DFT results

With DFT-PBEsol, we obtain for W substituting for Nb in TaNbAl6 (space group P4/mmm) (1 in 4) a near-Fermi-level density of states (DOS, window half-width ≈ 0.4 eV) of 0.183 states/eV per atom.

With DFT (LDA), we obtain for a slab cut parallel to the (10-10) plane of Al5GaN6 (about 9 Å thick ({11-20} on the underlying hexagonal axes), with In for the outermost Al) an E_vac − E_CBM of 4.32 eV.

Calculations on a slab cut parallel to the (001) plane of Ba2CuO3 (about 13 Å thick (on the ordered crystal's own axes), with Pb for the outermost Ba) with DFT-PBEsol yield a work function of 3.77 eV.

Calculations on the (100) surface of orthorhombic PtSi (space group Pnma) (14.0 Å film) with DFT-PBEsol (remark: doubtful: the k-mesh, or the interpolation on it, may be too coarse) yield a near-Fermi-level density of states (DOS, window half-width ≈ 0.2 eV) of 0.298 states/eV per atom.

With DFT-PBEsol, we obtain for the (110) surface of tin(IV) selenide (SnSe2) (space group I-42d, no. 122) (10.2 Å film) an average nearest-neighbour interatomic distance of 2.492 Å, an extent of the slab's atomic coordinates along the surface normal of 9.104 Å and a min. internuclear distance of 2.348 Å.

With rev-vdW-DF2, we obtain for a nanosheet of 2H-WSSe (1 layer) a theoretical minimum direct energy gap of 1.823 eV. When WSSe (alloy, P63/mmc) is measured, the optical gap is 1.77 eV (1 layer, micro-photoluminescence peak).

With DFT-PBE, we obtain for the (010) surface of ordered Hf0.5Zr0.5O2 (space group Pmmn, no. 59) (3.6 Å film) an E_vac − E_VBM of 6.31 eV.

With DFT-PBE, we obtain for the (11-20) surface of Ga3AsSb2 (space group P3m1, no. 156) (8.6 Å film) an E_vac − E_VBM of 4.68 eV.